First-principles data

6R-tantalum diselenide (space group R3m, #160), +1% axial strain in the [11$\bar{2}$0] direction by HSE06+D3(BJ) → V/N 20.3 Å³/atom; vs experiment: unstrained TaSe2 (P63/mmc): volume 21.67 Å³/atom (diffraction)
LuTaO$_4$ (lutetium tantalate) (space group Cmc2$_1$, #36) by GGA-PBEsol → V/N 13.0 Å³/atom; vs experiment: LuTaO4 (P2/c): volume 11.92 Å³/atom (diffraction)
V2CSb (space group P63/mmc), +4.5% biaxial strain in the (0001) plane by r²SCAN → strain component in the direction normal to (0001) -3.686 %
Hf$_2$ZrTiO$_8$ (space group C2/m, #12), biaxially strained by +1% in the (001) plane by GW (G₀W₀@HSE06) → calculated E$_g$ 4.64 eV
Rh$_4$Ga$_3$Ge (space group R3, #146) by MACE-MPA-0 (machine-learned potential) → V/N 14.5 Å³/atom
YNi$_4$Cd (space group F$\bar{4}$3m, #216), biaxially strained by +1% in the (001) plane by r²SCAN → average DOS within approximately ±0.2 eV of the Fermi level 0.674 states/eV per atom, energy relative to the unstrained structure 1.833 meV/atom, direction-averaged in-plane stress σ$_{ip}$ (positive for tension) 2.197 GPa
SnZn4Se5 (space group I4/mmm) by LDA → calculated E$_g$ 0.00 eV
Pd$_3$Zn$_8$ (space group C2/m, #12) by GGA-PBEsol → ρ$_{calc}$ 9.286 g/cm^3, average nearest-neighbor distance ⟨d$_{NN}$⟩ 2.617 Å, unit-cell parameter a 8.799 Å, lattice parameter b 3.644 Å, unit-cell edge length c 9.659 Å, angle between the a and c axes of the conventional cell 103.4 deg
HfCoSi (space group Pnma), +1.2% biaxial strain in the (001) plane by r²SCAN → average DOS within approximately ±0.4 eV of the Fermi level 0.645 states/eV per atom, energy relative to the unstrained structure 3.932 meV/atom, direction-averaged in-plane stress σ$_{ip}$ (positive for tension) 3.706 GPa
Sn$_5$SSe$_9$ (space group P3m1, #156) by HISS+SOC → calculated E$_g$ 1.41 eV
BaSr$_3$O$_8$ (space group Pmm2, #25), under +1.12% shear between [001] and [100] by GW (G₀W₀@PBEsol) → calculated direct band gap 5.280 eV, median energy of optical transitions 12.25 eV
LaCdPTe (space group R$\bar{3}$m, #166) by vdW-DF → V/N 33.0 Å³/atom
RbKPb$_2$P$_2$ (space group P3m1, #156) by GGA-PBEsol → harmonic mean of the directional hole effective masses 0.466 m_e, G$_H$ 14.65 GPa, E$_{Hill}$ 36.64 GPa, second-order elastic constant C$_{11}$ 51.08 GPa, second-order elastic constant C$_{12}$ 16.57 GPa
La$_3$Pt$_2$AuIn$_3$ (space group P$\bar{6}$2m, #189) by GGA-PBEsol (remark: without LO-TO splitting) → ω$_{max}$(Γ) 151 cm⁻¹
Rh$_4$AgCu (space group Amm2, #38) by r²SCAN+rVV10 → average DOS within approximately ±0.2 eV of the Fermi level 1.587 states/eV per atom
In$_7$N$_2$P$_5$ (space group I$\bar{4}$m2, #119) by GGA-PBEsol (remark: doubtful) → extinction coefficient κ (λ = 589 nm) 0.813